Computed values

We ran r2SCAN+rVV10 on palladium (Pd) [Fm3̄m] and found that its volume is 14.8 Å³ per atom. As measured, it has a volume of 14.71 Å³/atom (diffraction).
We ran LDA on InCu₂Ni [F4̄3m] (at the lattice parameters of NiCu₂Al) and found that its magnetic moment is 0.00 μB per atom.
When ordered AlAs₀.₅Sb₀.₅ [P4̄m2] is calculated with GW (G0W0 from PBEsol), the calculated smallest direct gap is 1.246 eV.
When V₂TiCN₂ [P6̄m2] is calculated with r2SCAN, the density of states within about 0.2 eV of the Fermi level is 0.384 states/eV per atom, the spin polarisation near the Fermi level is -50.95 % and the largest spin moment on one atom is 0.484 μB.
We ran LDA on ordered In₀.₅Al₀.₅P [P3m1] and found that its hole mass (harmonic mean over directions) is 0.296 m_e.
We ran PBEsol on D022 TiAl3 [I4/mmm] (+0.8% uniaxial strain along [001]) and found that its mean transverse strain is -0.119 %.
We ran PBE on CsO₃Br [R3m] and found that its volume is 22.7 Å³ per atom.
When Al₃NiPtRh [P4mm] is calculated with PBEsol, the formation energy is -0.89 eV per atom.
When NaCl-type potassium hydride is calculated with PET-OMAD-S (machine-learned potential), the volume is 22.0 Å³ per atom. Measurements on KH (Fm-3m) find a volume of 23.15 Å³/atom (diffraction).
When ordered Mg₀.₅Zn₀.₅Se [R3̄m] is calculated with PBEsol, the formation energy is -0.81 eV per atom.
We ran PBEsol on Al₂GaP₃ [I4̄m2] (+1.6% [001] uniaxial strain, lateral dimensions fixed) and found that its hole mass (harmonic mean over directions) is 0.301 m_e, its energy relative to the unstrained cell is 1.996 meV/atom and its uniaxial stress, positive in tension is 2.046 GPa.
We ran MACE-MPA-0 (machine-learned potential) on NiCu2Al [F-43m] and found that its volume is 12.0 Å³ per atom.
We ran PBEsol on ZnKAs [P6₃/mmc] (+0.5% axial strain in the [0001] direction) and found that its lowest optical phonon at the zone centre (negative if imaginary) is 44.24 cm⁻¹, its mean lattice thermal conductivity at 300 K is 3.085 W/(m K), its lattice thermal conductivity across the c axis at 300 K is 4.086 W/(m K), its lattice thermal conductivity along the c axis at 300 K is 1.082 W/(m K) and its mean lattice thermal conductivity at 300 K with a single isotope of each element is 3.122 W/(m K).
We ran WC on cubic perovskite potassium magnesium trifluoride and found that its volume is 12.8 Å³ per atom. Measurements on KMgF3 (Pm-3m) find a volume of 12.70 Å³/atom (diffraction).
We ran LDA on Na4MgZn3As4 [I-42m] and found that its longitudinal speed of sound in a polycrystal is 4.258 km/s, its transverse speed of sound in a polycrystal is 2.414 km/s and its elastic Debye temperature is 296.2 K.
When CaPbF6 [Fm-3m] is calculated with vdW-DF-C09, the formation energy is -2.79 eV per atom.